First-principles data

HSE gives tetragonal Li2NdAlO4 in I-42m, No. 121 a volume of 10.8 Å³/atom.
PBE0 gives tetragonal AIS a volume of 24.8 Å³/atom. As measured, it has a volume of 24.16 Å³/atom (diffraction).
r²SCAN gives trigonal ordered In0.25Al0.75Sb in P3m1, No. 156 a volume of 30.8 Å³/atom.
r²SCAN+rVV10 gives orthorhombic HgZn2Be2S5 in Cmc21, No. 36 a volume of 18.1 Å³/atom.
r²SCAN+rVV10 gives GaAlTe3 in Cc a volume of 31.6 Å³/atom.
r²SCAN+rVV10 predicts that monoclinic TlSc3S5 in C2/m, No. 12 has a volume of 22.5 Å³/atom.
r²SCAN predicts that orthorhombic Li4BaZn in Cmmm, No. 65 has a volume of 25.9 Å³/atom.
r²SCAN gives orthorhombic cesium strontium iodide (CsSrI3) in Cmcm, No. 63 a volume of 48.5 Å³/atom.
r²SCAN predicts that monoclinic TlY7Sc8O16(O2)8 in Cm, No. 8 has a volume of 11.7 Å³/atom.
r²SCAN gives tetragonal IrPt2Al2 in I4/mmm, No. 139 a volume of 14.2 Å³/atom.
r²SCAN predicts that tetragonal TaPt in P4/mmm, No. 123 has a volume of 16.1 Å³/atom.
r²SCAN+D4 gives orthorhombic BiScHfGeSe6 in Pmn21, No. 31 a volume of 26.5 Å³/atom.
r²SCAN+rVV10 predicts that Dy6HgSi2 in Immm has a volume of 25.4 Å³/atom.
GGA-PBEsol gives tetragonal Y2ScSi2 in P4/mbm, No. 127 a volume of 21.6 Å³/atom.
r²SCAN+rVV10 predicts that double perovskite Cs2LiLuCl6 has a volume of 27.4 Å³/atom.
r²SCAN+rVV10 gives hexagonal Al2Cr2Se5 in P63/mmc, No. 194 a volume of 22.5 Å³/atom.
r²SCAN predicts that orthorhombic ZnRhF7 in Imma, No. 74 has a volume of 14.5 Å³/atom.
r²SCAN predicts that monoclinic CuSc4Nb5O20 in P2/c, No. 13 has a volume of 11.4 Å³/atom.
r²SCAN+D4 predicts that monoclinic HfMo6S14I4Br2Cl6 in C2/m, No. 12 has a volume of 26.8 Å³/atom.
r²SCAN gives orthorhombic TlIr3O6 in Cmcm, No. 63 a volume of 16.2 Å³/atom.
r²SCAN+rVV10 predicts that Pt33Te31 in R3m (no spin) has a volume of 22.5 Å³/atom.
r²SCAN+rVV10 gives CsPt2In3 in P4/nmm a volume of 25.9 Å³/atom.
r²SCAN predicts that rhombohedral LaHfN2 in R-3m, No. 166 has a volume of 14.3 Å³/atom.
r²SCAN gives orthorhombic LiRh4In3Ga2 in Cmmm, No. 65 a volume of 15.4 Å³/atom.
r²SCAN gives tetragonal La5Zn3P3O5Br2 in P4/nmm, No. 129 a volume of 19.6 Å³/atom.
r²SCAN gives Ta6SnTe in Cmcm a volume of 21.2 Å³/atom.
r²SCAN predicts that monoclinic Cs10AgBiCu4Nb4Te20 in C2, No. 5 has a volume of 41.1 Å³/atom.
r²SCAN+rVV10 gives monoclinic Sc4Zr9S24 in C2/m, No. 12 a volume of 22.7 Å³/atom.
r²SCAN+rVV10 gives rhombohedral TcHg7GeAs6P6 in R3, No. 146 a volume of 23.5 Å³/atom.
r²SCAN predicts that cubic NaLa2Sb3O11 in Pn-3, No. 201 has a volume of 12.9 Å³/atom.
r²SCAN predicts that RbSc15O4 in P63/mmc has a volume of 19.9 Å³/atom.
r²SCAN gives monoclinic LaCoSi3 in C2/m, No. 12 a volume of 16.8 Å³/atom.